Simulation summary

CaZnSO (space group Pmm2) | MACE-MPA-0 (machine-learned potential) | volume: 18 Å³ per atom
Rb2VF2Cl4 (space group C2/m) | PBEsol | volume: 25 Å³ per atom
Fe4CoPt3 (space group I4/mmm) | r2SCAN | volume: 13 Å³ per atom
AsP (space group P3m1) | r2SCAN+D3(BJ) | volume: 23 Å³ per atom
InGaAlP3 (space group Cmc2_1) | HSE06 | volume: 22 Å³ per atom
SrPbZr2Se6 (space group Pmn2_1) | r2SCAN | volume: 27 Å³ per atom
Zr2TiMoSe8 (space group C2/m) | rVV10 | volume: 24 Å³ per atom
Cd3Hg2STe4 (space group R3m) | HSE06 | volume: 33 Å³ per atom
TaV2Ge2 (space group P4/mbm) | PBEsol | volume: 15 Å³ per atom
ordered In3Se0.25S0.75 (space group R-3m) | PBEsol | volume: 25 Å³ per atom
ordered InP0.25Sb0.75 (space group R3m) | PBEsol | volume: 32 Å³ per atom
Y5Sc3As7P (space group R3m) | PBEsol | volume: 22 Å³ per atom
CaMg5Ga2 (space group Immm) | PBEsol | volume: 23 Å³ per atom
Li6AgPdGa4Al6 (space group P-62m) | PET-MAD-S 1.6 (machine-learned potential) | volume: 16 Å³ per atom
BaPdO3 (space group C2/m) | PBEsol | volume: 15 Å³ per atom
PdNiIn3 (space group P-3m1) | r2SCAN | volume: 19 Å³ per atom
Cs4K3RbCd8Sb4As4 (space group P1) | MACE-MPA-0 (machine-learned potential) | volume: 35 Å³ per atom
Mg4ZnSn3 (space group P4/mmm) | PET-OMAD-S (machine-learned potential) | volume: 22 Å³ per atom
hcp Hf (space group P6_3/mmc) | LDA | volume: 21 Å³ per atom; vs expt.: volume = 22.35 Å³/atom (diffraction)
K2LiBP2 (space group C2/m) | AM05 | volume: 25 Å³ per atom
CoAu5In2 (space group Pm) | PET-OMat-S (machine-learned potential) | volume: 18 Å³ per atom
NbFe4Pt5 (space group P4/mmm) | r2SCAN | volume: 14 Å³ per atom
Ba2Cu2SSe2 (space group P-1) | PBEsol (remark: doubtful: it relaxed to a cell whose proportions differ from the given one's by over 8%) | volume: 24 Å³ per atom
Cu2BiO4 (space group I41/a) | SevenNet-0 (machine-learned potential) | volume: 12 Å³ per atom